Crystal	Space group	Case	Theory	Remark	Result	experiment
Hf2MgN	Cmcm, No. 63	at the lattice parameters of Hf2ZnN	optB86b-vdW	-	mean density of states in a window of roughly ±0.2 eV centred on E_F 0.400 states/eV per atom	-
CaAuAl4Ge2	R-3m	-	optB88-vdW	-	calculated energy band gap 0.00 eV	-
VRh	P2/m, No. 10	+2% biaxial strain parallel to (001)	r²SCAN+SOC	-	mean density of states in a window of roughly ±0.2 eV centred on E_F 0.730 states/eV per atom; strain energy E_s 13.74 meV atom⁻¹; mean in-plane normal stress in the tension-positive convention 7.695 GPa	-
Rh2O3(II)-type indium oxide	-	+1.5% biaxial strain parallel to (010)	HSE	without LO-TO splitting	highest Γ-point phonon frequency 608 cm⁻¹	unstrained In2O3 (cubic bixbyite, Ia-3): highest zone-centre phonon = 628 cm⁻¹ (powder, 300 K, Raman scattering)